Calculated properties

Crystal  Symmetry  Case  Theory  Remark  Result  experiment
CeAg2In  Fm-3m  -  r2SCAN meta-GGA  the magnetic order is undecided  magnetic moment 0.0 μ_B/atom  -
C15 YIr2(311)  -  -  the study of adsorption in BEEF-vdW (on RPBE's structures)  -  σ_BEEF-vdW(ΔE_ads(O)) 0.35 eV; Bayesian error estimate for the CO adsorption energy (BEEF-vdW) 0.23 eV; BEEF-vdW ensemble uncertainty in the adsorption energy difference between O and CO 0.48 eV  -
V6CoGa  Pm-3  -  r2SCAN meta-GGA  -  G-modulus 96 GPa; Young's modulus 250 GPa  -
rhombohedral Cs3AgSe2 (cesium silver selenide)  #167  -  r²SCAN+rVV10  -  magnetic moment 0.0 μ_B/atom  -
monoclinic HfZrO (hafnium zirconium oxide)  #14  (10-2) facet  r2SCAN meta-GGA  -  surface formation energy 1.9 J/m²  -
cubic Lu2Mn2O7 (lutetium manganese oxide)  #227  -  r²SCAN+U  -  average volume per atom 11 Å3/atom  -
monoclinic HfTeO5  #15  -  r²SCAN+rVV10  -  calculated band gap 2.8 eV  -
tetragonal ScInS3 (scandium indium sulfide)  #141  (110) facet  r2SCAN meta-GGA  on (110), next to S and Sc  dissociative adsorption barrier of gas-phase H2 (r2SCAN) 1.37 eV; kinetic barrier to dissociation of surface-bound H2 with the r2SCAN meta-GGA 1.56 eV; r2SCAN TS energy for H2 dissociation relative to the gas-phase molecule and clean surface 1.37 eV; final-state energy for H2 dissociation onto adjacent sites (r2SCAN) 1.25 eV  -
triclinic Li2IrO3 (lithium iridium oxide)  #2  -  r2SCAN meta-GGA  -  max. atomic moment 0.50 μ_B  Li2IrO3 (C2/m): ordered moment = 0.4 μB (for Ir, 5.9 K, neutron powder diffraction)
trigonal Hf-Nb-Mn compound Hf3NbMn8  #156  -  r2SCAN meta-GGA  -  G-modulus 98 GPa; Young's modulus 219 GPa  -
Pd2SbPo  P-6m2  -  r²SCAN+rVV10  -  average volume per atom 22 Å3/atom  -
tetragonal Ag2MgSiS4(001)  #121  -  the study of adsorption in HSE06 (starting from r²SCAN's structures)  -  H adsorption energy (HSE06) 1.62 eV  -
Mg3Au6Zn  P21/m  (10-2) surface  r2SCAN meta-GGA  on (10−2), next to Au and Mg  final-state energy for H2 dissociation onto adjacent sites (r2SCAN) 0.11 eV  -
cubic Gd3MgO (gadolinium magnesium oxide)  #221  -  r²SCAN+rVV10  -  formation energy from the elements -1.3 eV atom⁻¹  -
Ho3Zr2Sb3  P63/mcm  -  r²SCAN+rVV10  -  mean formation energy of a set of vacancies 2.24 eV  -
monoclinic Ca2Sb2S5(100)  #14  -  r²SCAN+rVV10  -  surface formation energy 0.4 J/m²  -